crystal & space group & system & method & remark & result & measured \\
\hline
orthorhombic Cd$_2$ZnSe$_3$ & Imm2, No. 44 & - & MACE-MPA-0 (machine-learned potential) & - & mean atomic volume 27.9 Å³ per atom & - \\
hexagonal NaInO$_2$ & P6$_3$/mmc, No. 194 & with the lattice vectors of NaYO$_2$ & r²SCAN & - & mean nearest-neighbour distance 2.340 Å; mean In-site bond distance (CN = 6) 2.259 Å & - \\
trigonal InAl$_5$P$_3$Sb$_3$ & P3m1, No. 156 & - & PBEsol & - & bulk modulus K 61 GPa & - \\
InVO$_4$-V & - & (001)-plane biaxial strain: -3% & HSE06 & - & calculated VBM–CBM gap 3.00 eV & - \\
monoclinic Sc$_3$Se$_2$S$_2$ & C2/m, No. 12 & (001)-plane biaxial strain: +2% & PBEsol & without LO-TO splitting & maximum zone-center phonon frequency (no LO-TO splitting) 305 cm-1 & - \\
trigonal ordered In$_{0.5}$Al$_{0.5}$N & P3m1, No. 156 & uniaxial strain ε = +0.75% along [0001] & DSH & - & calculated smallest direct gap 1.816 eV & In0.5Al0.5N (alloy, wurtzite, P63mc): optical gap = 2.56 eV (film, sputtered on sapphire, degenerate n-type 10^20-10^21 cm-3, Burstein-Moss shifted) \\
wurtzite CdSe & P63mc & at 1 GPa & WC & - & mean atomic volume 27.5 Å³ per atom & CdSe (P63mc) at ambient pressure: volume = 28.05 Å³/atom (diffraction) \\
AlN & - & (11$\bar{2}$0)-plane biaxial strain: -2.25% & LDA & - & calculated smallest direct gap 4.525 eV & unstrained AlN (P63mc): band gap = 6.1 eV (direct) \\
rhombohedral ordered In$_{0.5}$Ga$_{0.5}$F$_3$ & R$\bar{3}$, No. 148 & - & LDA & - & mean atomic volume 12.0 Å³ per atom & - \\
rhombohedral NaGeAs & R3m, No. 160 & - & LDA & - & G$_H$ 24.20 GPa; aggregate Young's modulus Y (VRH) 60.36 GPa; elastic stiffness coefficient c$_{11}$ 95.44 GPa; elastic stiffness coefficient c$_{12}$ 22.10 GPa; elastic stiffness coefficient c$_{13}$ 19.32 GPa & - \\
tetragonal ordered Ge$_{0.5}$Si$_{0.5}$O$_2$ & I4$_1$md, No. 109 & uniaxial strain ε = -2% along [110] & PET-OMat-S+D3(BJ) (machine-learned potential) & - & total energy per atom referenced to zero strain 2.368 meV atom⁻¹; uniaxial normal stress (compression negative) -4.672 GPa & - \\
Ag2Cu5Al & I4/mmm & - & HSE06 & - & density of states within about 0.2 eV of the Fermi energy 0.184 states/eV per atom & - \\